DFT results

crystal  space group  system  functional  remark  result  lab value
Cd1 Se4 Te1 Zn4  Imm2, #44  -  r2SCAN  -  unit cell dimension a 4.117 Å; b lattice parameter 4.137 Å; unit-cell parameter c 29.33 Å; crystallographic density Dx 5.435 g/cm³; average nearest-neighbour interatomic distance 2.503 Å  -
Au1 Cr1 O2  R-3m, #166  -  r2SCAN  not the ground state  atomic volume 12.0 Å³ per atom  -
Pb4 S1 Se2 Te1  Cm, #8  -  PET-MAD-S 1.6 (machine-learned potential)  -  atomic volume 30.2 Å³ per atom  -
Ba2 O7 P2  C2/m, #12  -  r2SCAN  -  mean Ba-site bond distance (CN = 6) 2.683 Å  -
Hf1 N3 Ti1 Zr1  P3m1, #156  -  r2SCAN  -  c-axis resistivity–mean free path product 9.212 10⁻¹⁶ Ω m²  -
Cu4 In1 Pd1  F-43m, #216  -  LDA  -  E_f -0.10 eV atom⁻¹  -
Pd1 Rh3 Y4  P4/mmm, #123  -  PBEsol  -  calculated electronic band gap 0.00 eV  -
InGa3P2Sb2  Amm2  on the lattice of InGa3P2As2  r2SCAN  -  lowest zone-center optical phonon frequency (negative if imaginary) 32.14 cm⁻¹  -
tetragonal SrTiO₃  -  -  r2SCAN  -  atomic volume 11.9 Å³ per atom  volume = 11.84 Å³/atom (diffraction)
cubic CdF₂  -  under uniaxial strain of -0.75% in the [111] direction  PET-MAD-S 1.6 (machine-learned potential)  -  atomic volume 13.0 Å³ per atom  unstrained CdF2 (Fm-3m): volume = 13.03 Å³/atom (diffraction)
Si4GeSn3  Pmm2  -  GFN1-xTB (tight binding)  -  lowest zone-center optical phonon frequency (negative if imaginary) 38.62 cm⁻¹  -
Hg1 Mo1 O4  C2/c, #15  -  WC  -  calculated lowest direct band-gap energy E_dir 2.523 eV  -
ordered In₀.₇₅Al₀.₂₅P  Pmm2, #25  -  HSE06  -  calculated lowest direct band-gap energy E_dir 1.924 eV  In0.75Al0.25P (alloy, P63mc): band gap = 2.05 eV (nanostructure, 300 K, cathodoluminescence)
As7 Ga2 In5  I-4m2, #119  -  PET-OMAD-S (machine-learned potential)  -  atomic volume 26.6 Å³ per atom  -
Al4 As4 B1 Sb1  I-4m2, #119  -  LDA  -  atomic volume 21.5 Å³ per atom  -
Ag1 O4 Ta1 Tl2  Cm, #8  -  N12  -  CBM effective mass 0.70 m0  -
Re1 Te2  P-6m2, #187  -  vdW-DF-cx  -  density of states within about 0.2 eV of the Fermi energy 0.774 states/eV per atom  -
S5 Se1 Sn3  R3, #146  under uniaxial strain of -2.25% in the [11-20] direction  QSGW  -  calculated electronic band gap 2.42 eV  -
S2 Ta3  I4/mmm, #139  -  rVV10  without LO-TO splitting  highest optical phonon frequency at Γ 294 cm⁻¹  -
B1 Cu2 In1 Se4  I-4, #82  -  r2SCAN  -  CBM effective mass 0.11 m0  -
O1 Sc1 Se1  Cmce, #64  -  PBEsol  -  E_f -2.39 eV atom⁻¹  -
Cs2 Li1 Na1 Se4 Zn2  C222, #21  -  LC-ωPBE  -  K0 28 GPa  -
TlSe-type In₀.₅Ga₀.₅Te  I4/mcm, #140  -  PBEsol  without LO-TO splitting  highest optical phonon frequency at Γ 218 cm⁻¹  -
As2 Ge1  Pa-3, #205  -  PET-OMAD-S (machine-learned potential)  -  longitudinal sound speed in the polycrystalline material 4.269 km s⁻¹; aggregate shear-wave velocity VS 2.374 km s⁻¹; Debye temperature (elastic) 288.0 K  -
defect chalcopyrite CdIn₂Te₄  I-4, #82  at p = 1 GPa  PET-MAD-S 1.6 (machine-learned potential)  -  atomic volume 34.9 Å³ per atom  CdIn2Te4 (I-4) at ambient pressure: volume = 34.10 Å³/atom (diffraction)
FeRu3Al4  P4/mmm  -  SevenNet-0 (machine-learned potential)  -  stiffness matrix element C44 79.19 GPa; Poisson's ratio (Hill) 0.314; longitudinal sound speed in the polycrystalline material 5.837 km s⁻¹; aggregate shear-wave velocity VS 3.041 km s⁻¹; Debye temperature (elastic) 427.4 K  -
Al2 As3 B3 Sb2  Imm2, #44  -  optB88-vdW  doubtful: it includes the strain energy of another functional's geometry  E_f 0.15 eV atom⁻¹  -
Ge1 Mg2 N4 Pb1  Pmn2₁, #31  -  r2SCAN  -  CBM effective mass 0.16 m0  -
W2IrNi  Pmm2  -  LDA  without LO-TO splitting  highest optical phonon frequency at Γ 231 cm⁻¹  -
Br1 Cl1 N1  P-1, #2  +0.8% biaxial strain parallel to (100)  evGW@r2SCAN  -  calculated lowest direct band-gap energy E_dir 5.534 eV  -
K1 Na1 O6 Ta2  Fm-3m, #225  -4.5% biaxial strain parallel to (001)  r2SCAN  -  calculated lowest direct band-gap energy E_dir 2.806 eV  -
A15 Nb₃Ge  -  -  HISS+SOC  -  calculated electronic band gap 0.00 eV  band gap = 0 eV (A15, a metal, no gap)